We ran DFT-r2SCAN on barium magnesium titanium telluride (BaMgTiTe4) (I-4, #82) and found that its bulk modulus is 21 GPa. We ran r2SCAN+rVV10 on manganese ruthenium antimonide (MnRuSb2) (Pnnm, #58) and found that its maximum magnetic moment on an individual atom is 3.65 μB, its saturation magnetization is 0.54 T, its magnitude of the spin polarization at the Fermi level is 7 % and its energy of the lowest non-ferromagnetic order relative to the ferromagnetic state is 6.6 meV per magnetic atom. We ran DFT-r2SCAN on BaMn2As2 (barium manganese arsenide) (I4/mmm, #139) and found that its maximum magnetic moment on an individual atom is 3.94 μB, its saturation magnetization is 0.00 T and its energy of the lowest non-ferromagnetic order relative to the ferromagnetic state is -441.2 meV per magnetic atom. Experiment gives it an ordered moment of 3.9 μB (ThCr2Si2 type, for Mn). We ran r2SCAN+U on nickel cobalt iridium oxide (NiCoIr2O6) (Pmn2_1, #31) and found that its heat of formation is -1.05 eV atom⁻¹. When barium lanthanum tin telluride (Ba2LaSnTe2) (P-3m1, #164) is calculated with DFT-r2SCAN, the mass per unit volume is 5.33 g/cm³, the energy relative to competing phases is 269 meV per atom, the cohesive energy per atom is 4.09 eV atom⁻¹ and the N(EF) is 0.50 per eV per atom. When ScCo2Pt intermetallic (Pmmn, #59) is calculated with DFT-r2SCAN, the maximum magnetic moment on an individual atom is 1.91 μB, the saturation magnetization is 0.65 T, the magnitude of the spin polarization at the Fermi level is 44 % and the energy of the lowest non-ferromagnetic order relative to the ferromagnetic state is 15 meV per magnetic atom. When Si2CNF (P3m1, #156) is calculated with DFT-r2SCAN, the net magnetic moment μ is 0.00 μ_B/atom. When NiPd2Zn intermetallic (P4/mmm, #123) is calculated with DFT-r2SCAN, the shear elastic modulus is 47 GPa and the E-modulus is 128 GPa. When magnesium nickel manganese oxide (MgNi2Mn3O8) (P2/m, #10) is calculated with r2SCAN+U, the heat of formation is -1.89 eV atom⁻¹. When a (11-1) slab of bismuth iron molybdenum oxide (Bi2FeMoO7) (Cc, #9) is calculated with r2SCAN+rVV10, the surface energy γ is 0.75 J/m². When AlSi2Bi (P1) is calculated with r2SCAN+rVV10, the net magnetic moment μ is 0.00 μ_B/atom. We ran DFT-r2SCAN on molybdenum chromium boride (Mo2CrB6) (R-3m, #166) and found that its mass per unit volume is 6.54 g/cm³, its energy relative to competing phases is -6 meV per atom, its cohesive energy per atom is 6.19 eV atom⁻¹ and its N(EF) is 0.20 per eV per atom.